## rhombohedral Li<sub>2</sub>BiNbO<sub>6</sub> [R-3]
MACE-MPA-0 (machine-learned potential) results
elastic stiffness c44: 79.15 GPa
isotropic Poisson ratio (VRH): 0.259
polycrystalline P-wave velocity: 6.039 km/s
aggregate shear-wave velocity V<sub>S</sub>: 3.444 km/s
elastic Debye temperature θ<sub>D</sub>: 499.1 K

## rock-salt ZrN [Fm-3m]
r2SCAN results
elastic stiffness c44: 127.6 GPa
isotropic Poisson ratio (VRH): 0.249
polycrystalline P-wave velocity: 8.121 km/s
aggregate shear-wave velocity V<sub>S</sub>: 4.697 km/s
elastic Debye temperature θ<sub>D</sub>: 676.6 K
expt.: C44 138 GPa (295 K, neutron scattering), Poisson's ratio 0.25, Debye temperature 515 K (B1, calorimetric, computed per mole of metal atoms only, low-temperature specific heat)

## trigonal In<sub>4</sub>PAsSb<sub>2</sub> [P3m1]
PBEsol results
remark: doubtful
elastic stiffness c44: 18.43 GPa
isotropic Poisson ratio (VRH): 0.346
empirically predicted hardness H<sub>V</sub>: 2.556 GPa
polycrystalline P-wave velocity: 3.623 km/s
aggregate shear-wave velocity V<sub>S</sub>: 1.757 km/s
elastic Debye temperature θ<sub>D</sub>: 187.9 K

## purple plague (AuAl<sub>2</sub>)
PBE results
elastic stiffness c44: 49.51 GPa
unscreened plasma energy averaged over polarisation directions: 7.589 eV
direction-averaged resistivity scaling figure of merit (ρ<sub>0λ</sub>): 10.22 10⁻¹⁶ Ω m²
isotropic Poisson ratio (VRH): 0.338
polycrystalline P-wave velocity: 4.564 km/s
aggregate shear-wave velocity V<sub>S</sub>: 2.260 km/s

## tetragonal KYCr<sub>2</sub>O<sub>6</sub> [P4/mmm]
PET-OMat-S (machine-learned potential) results
elastic stiffness c44: 89.23 GPa

## InGaAl2O6 [R3]
SevenNet-0 (machine-learned potential) results
elastic stiffness c44: 65.05 GPa
isotropic Poisson ratio (VRH): 0.309
polycrystalline P-wave velocity: 7.294 km/s
aggregate shear-wave velocity V<sub>S</sub>: 3.834 km/s
elastic Debye temperature θ<sub>D</sub>: 590.1 K

## tetragonal LiBeP [P4/nmm], cell parameters taken from LiBeAs
PET-OMat-S (machine-learned potential) results
elastic stiffness c44: 31.07 GPa
isotropic Poisson ratio (VRH): 0.178
polycrystalline P-wave velocity: 6.866 km/s
aggregate shear-wave velocity V<sub>S</sub>: 4.295 km/s
elastic Debye temperature θ<sub>D</sub>: 577.9 K

## tetragonal SrPbSn<sub>2</sub>O<sub>6</sub> [P4/mmm]
MACE-MPA-0 (machine-learned potential) results
elastic stiffness c44: 76.48 GPa

## hexagonal HgZnS<sub>2</sub> [P6<sub>3</sub>mc]
PET-OMAD-S (machine-learned potential) results
elastic stiffness c44: 20.88 GPa
isotropic Poisson ratio (VRH): 0.343
polycrystalline P-wave velocity: 3.931 km/s
aggregate shear-wave velocity V<sub>S</sub>: 1.922 km/s
elastic Debye temperature θ<sub>D</sub>: 229.1 K

## L12 ScPt<sub>3</sub> [Pm-3m]
LDA results
elastic stiffness c44: 143.2 GPa
isotropic Poisson ratio (VRH): 0.296
polycrystalline P-wave velocity: 4.815 km/s
aggregate shear-wave velocity V<sub>S</sub>: 2.591 km/s
elastic Debye temperature θ<sub>D</sub>: 348.8 K

## tetragonal Ge<sub>3</sub>Sn [P-4m2]
PBEsol results
remark: doubtful: the k-mesh, or the interpolation on it, may be too coarse
elastic stiffness c44: 37.70 GPa
isotropic Poisson ratio (VRH): 0.282
empirically predicted hardness H<sub>V</sub>: 4.504 GPa
polycrystalline P-wave velocity: 4.254 km/s
aggregate shear-wave velocity V<sub>S</sub>: 2.345 km/s
elastic Debye temperature θ<sub>D</sub>: 263.5 K

## Be5Zn [P6/mmm]
PET-OMAD-S (machine-learned potential) results
elastic stiffness c44: 83.65 GPa
isotropic Poisson ratio (VRH): 0.173
polycrystalline P-wave velocity: 8.186 km/s
aggregate shear-wave velocity V<sub>S</sub>: 5.147 km/s
elastic Debye temperature θ<sub>D</sub>: 805.0 K

## tetragonal Mn<sub>2</sub>CdZnO<sub>4</sub> [P4/mmm]
SevenNet-l3i5 (machine-learned potential) results
remark: not the ground state
elastic stiffness c44: 53.26 GPa
isotropic Poisson ratio (VRH): 0.365
polycrystalline P-wave velocity: 5.863 km/s
aggregate shear-wave velocity V<sub>S</sub>: 2.701 km/s
elastic Debye temperature θ<sub>D</sub>: 397.8 K

## CuAu-ordered copper indium diselenide, at 2 GPa
PBEsol results
remark: doubtful: the k-mesh, or the interpolation on it, may be too coarse
elastic stiffness c44: 28.37 GPa
isotropic Poisson ratio (VRH): 0.374
polycrystalline P-wave velocity: 4.093 km/s
aggregate shear-wave velocity V<sub>S</sub>: 1.837 km/s
elastic Debye temperature θ<sub>D</sub>: 215.6 K
expt.: CuInSe2 (I-42d) at ambient pressure: Poisson's ratio 0.35 (polycrystal, 295 K, from pulse-echo speeds of sound), longitudinal speed of sound 4.143 km/s (polycrystal, 295 K, ultrasonic pulse-echo), Debye temperature 222 K (calorimetric, low-temperature heat capacity); CuInSe2 (diamond-like, I-42d) at ambient pressure: transverse speed of sound 2.1 km/s (literature experiment)

## IrAl [Pm-3m], on the lattice of NiAl
rev-vdW-DF2 results
elastic stiffness c44: 209.1 GPa
isotropic Poisson ratio (VRH): 0.326
polycrystalline P-wave velocity: 6.452 km/s
aggregate shear-wave velocity V<sub>S</sub>: 3.277 km/s
elastic Debye temperature θ<sub>D</sub>: 478.6 K

## rhombohedral In<sub>2</sub>Ga<sub>3</sub>P<sub>5</sub> [R3m]
PET-MAD-S 1.6 (machine-learned potential) results
elastic stiffness c44: 35.78 GPa
isotropic Poisson ratio (VRH): 0.262
empirically predicted hardness H<sub>V</sub>: 6.158 GPa
polycrystalline P-wave velocity: 5.361 km/s
aggregate shear-wave velocity V<sub>S</sub>: 3.044 km/s
elastic Debye temperature θ<sub>D</sub>: 357.4 K